First-principles data

* Sb2S2Se (R-3m), pressure: 1.5 GPa: HSE06+D3(BJ) atomic volume 23.1 Å³/atom
* Ta4CuAu2 (Cmmm): r2SCAN atomic volume 16.8 Å³/atom
* CsIrS2 (R-3m): r2SCAN atomic volume 22.5 Å³/atom
* Ti2Nb2Ru (R-3m): HSE06 atomic volume 16.3 Å³/atom
* LaTiNO2 (I212121): PBEsol atomic volume 12.1 Å³/atom
* 2H-tin disulfide: sX-LDA atomic volume 22.4 Å³/atom
* 1T-platinum ditelluride, ε_[11-20] = -1%, uniaxial: PET-OMat-S (machine-learned potential) atomic volume 26.0 Å³/atom; vs experiment: unstrained PtTe2 (P-3m1): volume = 24.43 Å³/atom (diffraction)
* Ag2AuTlTiTe4 (P-42m): optB88-vdW atomic volume 34.3 Å³/atom
* NaSr2AcTe4 (P2/m): LDA atomic volume 34.8 Å³/atom
* Co2Ni3Ag (P4/mmm): r2SCAN atomic volume 11.8 Å³/atom
* MoRu2Si (P4/mmm): PBEsol atomic volume 13.3 Å³/atom
* Mg6S5 (C2/m): PBEsol atomic volume 18.3 Å³/atom
* NaGeP (P3m1): r²SCAN-L atomic volume 21.7 Å³/atom
* Ga3InAs2Sb2 (Pmm2): PET-OMAD-S (machine-learned potential) atomic volume 26.9 Å³/atom
* TiMo6 (R-3m): PET-OMat-S (machine-learned potential) atomic volume 15.8 Å³/atom
* BiGaF6 (R-3): r²SCAN+D3(BJ)-ATM atomic volume 14.2 Å³/atom
* WCo2Cu (I4/mmm): PBEsol atomic volume 11.6 Å³/atom
* K2CaTiS4 (P2/m): vdW-DF2 atomic volume 25.1 Å³/atom
* FeIn2 (Fmmm): HSE06 (remark: not the ground state) atomic volume 20.5 Å³/atom
* Pb6SSe5 (C2/m), biaxial ε∥ = -0.5%, (100) plane: PBEsol atomic volume 27.8 Å³/atom
* Li4Cu (I4/mmm): PBEsol atomic volume 16.4 Å³/atom
* Lu4SnN2S (P-6m2): PBEsol atomic volume 17.2 Å³/atom
* gamma′-TaCo3, biaxial ε∥ = +2.4%, (111) plane: LDA atomic volume 11.7 Å³/atom; vs experiment: unstrained TaCo3 (Pm-3m): volume = 12.36 Å³/atom (diffraction)
* Ti3TaNb2Mo3Al3 (Cmm2): HSE06 atomic volume 16.3 Å³/atom
* Ba2MgS2Br2 (I4/mmm): PBEsol+D3(BJ) atomic volume 27.4 Å³/atom
* ZrAuZn4 (P6/mmm): PBEsol atomic volume 15.6 Å³/atom
* CGeSi4 (P3m1): PET-OMAD-S (machine-learned potential) atomic volume 16.9 Å³/atom
* HfTaZn2 (P4/mmm): OFR2 atomic volume 16.4 Å³/atom
* Ir4Co (R-3m): HSE06 atomic volume 13.8 Å³/atom
* AuSnBi (F-43m): PET-OMat-S (machine-learned potential) atomic volume 27.9 Å³/atom
* RhIn2 (Fm-3m): OFR2 atomic volume 20.8 Å³/atom
* GaTeH (P1): HSE06+D3(BJ) atomic volume 23.7 Å³/atom